HSE06 gives B19 MoIr (remark: without LO-TO splitting) a highest Γ-point phonon frequency of 226 1/cm. MACE-MPA-0 (machine-learned potential) predicts that TaNiGa (space group P-6m2, #187) has a lowest ω_opt(Γ) (< 0 if imaginary) of 100.8 1/cm. r2SCAN predicts that ZnAl2SnP4 (space group I-42m, #121) has a CBM effective mass of 0.39 m_0. WC predicts that ZnNi2Cu3 (space group P6/mmm, #191) (remark: doubtful: it includes the strain energy of another functional's geometry) has an enthalpy of formation of 0.14 eV/atom. mTASK gives Ba4RhAsBrCl (space group P2/m) (-1% uniaxial strain along [010]) a computed band-gap energy of 1.94 eV. HSE06 gives Mg2AgInS4 (space group Cm, #8) a computed Eg^dir of 1.761 eV. HSE06 gives MgZnSi (space group F-43m, #216) an enthalpy of formation of 0.05 eV/atom. HSE06 predicts that AgIn5Se8 (space group P-42m, #111) has a computed band-gap energy of 1.22 eV. As measured, AgIn5Se8 (P-42m) has a band gap of 1.1 eV (polycrystal, UV-vis absorption edge). PBEsol+DMFT predicts that AgMnInS3 (space group P1, #1) (+1% biaxial strain parallel to (001)) has a computed band-gap energy of 0.96 eV. vdW-DF3-opt2 gives NaAgIn2S4 (space group I-4, #82) a CBM effective mass of 0.16 m_0. PBEsol predicts that AlB3P2Sb2 (space group Cmm2, #35) has a volume of 16.8 Å³/atom. HSE06 gives Ag2CdGeS2Se2 (space group Fmm2, #42) a volume of 24.9 Å³/atom. PBEsol gives HgBe4STe4 (space group R3m, #160) a lowest ω_opt(Γ) (< 0 if imaginary) of 19.89 1/cm. r2SCAN gives RbKNa2S2 (space group P4mm, #99) a highest zone-center phonon frequency of the computed cell of 238.4 1/cm. BLYP+U predicts that HfTiN2O (space group I4mm, #107) has a static εr of 24.5. PBEsol predicts that V5Ni (space group Cmmm, #65) (at p = 3 GPa) has a volume of 12.3 Å³/atom. PBEsol+SOC gives TaWN (space group P31m, #157) (lattice fixed to that of TaNbN) an electronic density of states near the Fermi level (within about 0.2 eV) of 0.469 states/eV per atom. PBEsol predicts that ScAu2Sb (space group P4/mmm, #123) has an enthalpy of formation of -0.55 eV/atom. r2SCAN-L predicts that La2Ag4ZnIn3 (space group Amm2, #38) (remark: doubtful) has an electronic density of states near the Fermi level (within about 0.2 eV) of 0.646 states/eV per atom. PBEsol predicts that In3Al2N2P3 (space group R3m, #160) (uniaxially strained by +1.2% along [1-100]) has an energy relative to the unstrained structure of 0.915 meV/atom and a uniaxial stress (tension positive) of 1.255 GPa. PET-OMat-S (machine-learned potential) gives AlBP2 (space group R3m, #160) (uniaxially strained by +2% along [0001]) a volume of 16.3 Å³/atom. PBEsol gives SnGeSi4 (space group I-4m2) an enthalpy of formation of 0.09 eV/atom. MS0 predicts that AgCuIn2Bi2 (space group F222, #22) has a volume of 22.8 Å³/atom. PBEsol gives Ti2Sn (space group P63/mmc, #194) (at p = 8 GPa) (remark: without LO-TO splitting) a highest Γ-point phonon frequency of 314 1/cm.